First-principles data

crystal	symmetry	theory	mean atomic volume [Å³ per atom]	experimental value
La$_3$Ti$_2$O$_4$N$_3$	I-4m2, tetragonal	HSE	13.2	-
LuTaO$_4$	P4/nbm, tetragonal	GGA-PBE	11.1	LuTaO4 (P2/c): volume 11.92 Å³/atom (diffraction)
CeRu5Al4	R-3m	r²SCAN	14.5	-
LaAu$_2$	Imma, orthorhombic	GGA-PBE	24.5	-
NaHf$_2$N$_3$	Immm, orthorhombic	r²SCAN	11.9	-
B20 MnSi	P2$_1$3, cubic	r²SCAN	11.8	volume 11.82 Å³/atom (diffraction)
Lu$_2$MgTiO$_6$	Pmc2$_1$, orthorhombic	r²SCANh	12.1	-
K$_2$RuS$_2$	Immm, orthorhombic	r²SCAN+rVV10	24.3	-
K2NiF5	P4/mmm	r²SCAN	16.0	-
P3O2I7	Pm	optB86b-vdW	37.0	-
ordered K$_{0.5}$Na$_{0.5}$H	P4/mmm, tetragonal	r²SCAN	18.9	-
ordered DyOI$_{0.5}$Br$_{0.5}$	Pmma, orthorhombic	GGA-PBE	25.8	-
KTl2(CO3)Cl	P63/mmc	r²SCAN+rVV10	19.5	-
Lu$_2$Mo$_2$Ni$_{15}$	R-3m, rhombohedral	r²SCAN	12.5	-
NiGe	P4/nmm, tetragonal	r²SCAN	13.0	NiGe (Pnma): volume 13.40 Å³/atom (diffraction)
CrReO4F2	P1	r²SCAN+U	12.3	-
Sr$_2$InTaO$_6$	I4/m, tetragonal	GGA-PBE	13.8	volume 13.68 Å³/atom (diffraction)
LuHfFe$_3$Co	R3m, rhombohedral	r²SCAN	14.9	-
Sm2CuIn3	Pmm2	r²SCAN	24.5	-
Cs$_2$ZrTe$_2$S	Cmcm, orthorhombic	GGA-PBE	44.2	-
AgBI$_4$	P-42c, tetragonal	r²SCAN+rVV10	36.5	-
CsHg$_2$Sb$_3$	Cmcm, orthorhombic	r²SCAN	35.0	-
Li$_2$BaSn	Fm-3m, cubic	r²SCAN	25.8	-
Ag$_3$Cu$_3$Mn$_2$O$_{10}$	P-1, triclinic	r²SCAN+U	12.5	-